First-principles data

formula, space group, system, functional, remark, result, experiment
Ga2STe2, Imm2, -, r²SCAN, -, a-axis length 4.133 angstrom; length of lattice vector b 12.02 angstrom; c 5.875 angstrom; calculated density 4.857 g/cm^3; average distance from each atom to its closest neighbor 2.396 angstrom, -
LaPtPdAl2, P4/nmm, -, GGA-PBEsol, -, a-axis length 4.354 angstrom; c 10.10 angstrom; calculated density 8.576 g/cm^3; average distance from each atom to its closest neighbor 2.661 angstrom, -
Cd3HgZn3S7, R3m, -, HSE, -, a-axis length 4.014 angstrom; c 69.61 angstrom; calculated density 4.914 g/cm^3; average distance from each atom to its closest neighbor 2.429 angstrom, -
MgZn2O3, P-3m1, -0.8% biaxial strain in the (0001) plane, HSE, -, a-axis length 2.986 angstrom; c 14.83 angstrom; calculated density 5.888 g/cm^3; average distance from each atom to its closest neighbor 2.116 angstrom; shortest center-to-vertex distance in the Zn coordination polyhedron 2.130 angstrom; longest center-to-vertex distance in the Zn coordination polyhedron 2.138 angstrom, -
Te3As4, R-3m, -3% uniaxial strain along [0001], r2SCAN+D3(BJ), -, a-axis length 3.990 angstrom; c 77.09 angstrom; calculated density 6.397 g/cm^3; average distance from each atom to its closest neighbor 2.768 angstrom; shortest center-to-vertex distance in the As coordination polyhedron 2.600 angstrom; longest center-to-vertex distance in the As coordination polyhedron 2.958 angstrom, -
Nb3Au2, I4/mmm, -1% biaxial strain in the (001) plane, r²SCAN, -, a-axis length 3.366 angstrom; c 15.44 angstrom; calculated density 12.77 g/cm^3; average distance from each atom to its closest neighbor 2.831 angstrom; shortest center-to-vertex distance in the Au coordination polyhedron 2.831 angstrom; longest center-to-vertex distance in the Au coordination polyhedron 3.366 angstrom, "unstrained Nb3Au2 (I4/mmm): a = 3.38, c = 15.18 Å (diffraction)"
Sc3RuCoGa4, P-6, -, r²SCAN, -, a-axis length 7.228 angstrom; c 3.249 angstrom; calculated density 6.481 g/cm^3; average distance from each atom to its closest neighbor 2.612 angstrom; shortest center-to-vertex distance in the Sc coordination polyhedron 2.632 angstrom; longest center-to-vertex distance in the Sc coordination polyhedron 3.249 angstrom, -
fluorite-type PbO2, -, at 1.5 GPa, r²SCAN, -, a-axis length 5.314 angstrom; calculated density 10.59 g/cm^3; average distance from each atom to its closest neighbor 2.301 angstrom; shortest center-to-vertex distance in the O coordination polyhedron 2.301 angstrom; longest center-to-vertex distance in the O coordination polyhedron 2.301 angstrom; ΔV/V_0 -0.899 %, "PbO2 (fluorite, Fm-3m) at ambient pressure: a = 5.349 Å; PbO2 (plattnerite (tetragonal), P42/mnm) at ambient pressure: density 9.4 g/cm³"
LaInS2, R-3m, -, HSE, -, a-axis length 4.245 angstrom; c 22.33 angstrom; calculated density 4.542 g/cm^3; average distance from each atom to its closest neighbor 2.992 angstrom; shortest center-to-vertex distance in the S coordination polyhedron 2.895 angstrom; longest center-to-vertex distance in the S coordination polyhedron 3.281 angstrom, -
Fe3O4, Cmcm, at 10 GPa, r²SCAN, not the ground state, a-axis length 2.834 angstrom; length of lattice vector b 9.555 angstrom; c 9.683 angstrom; calculated density 5.865 g/cm^3; average distance from each atom to its closest neighbor 2.000 angstrom; shortest center-to-vertex distance in the Fe coordination polyhedron 1.957 angstrom, "Fe3O4 (magnetite, Fd-3m) at ambient pressure: density 5.2 g/cm³ (synthetic)"
Nb3B2, P4/mbm, +2% uniaxial strain along [110], r²SCAN, -, a-axis length 6.252 angstrom; c 3.278 angstrom; calculated density 7.786 g/cm^3; average distance from each atom to its closest neighbor 2.236 angstrom; shortest center-to-vertex distance in the Nb coordination polyhedron 2.449 angstrom; longest center-to-vertex distance in the Nb coordination polyhedron 2.844 angstrom, "unstrained Nb3B2 (P4/mbm): density 8 g/cm³ (X-ray); unstrained Nb3B2 (tetragonal, P4/mbm): a = 6.185, c = 3.28 Å"
Ca2NCl, R-3m, -, r²SCAN, -, a-axis length 3.656 angstrom; c 19.74 angstrom; calculated density 2.826 g/cm^3; average distance from each atom to its closest neighbor 2.569 angstrom, "a = 3.666, c = 19.711 Å"